Simulation summary

CoMnAs2O6 (C2/c)
functional: r2SCAN+U
shear modulus: 36 GPa
modulus of elasticity: 89 GPa

tetragonal Ca3Ti2O7 (I4/mmm)
functional: HSE
calculated band gap: 3.43 eV
lab value: Ca3Ti2O7 (Cmc21): band gap 3.94 eV (single crystal, 300 K, optical absorption)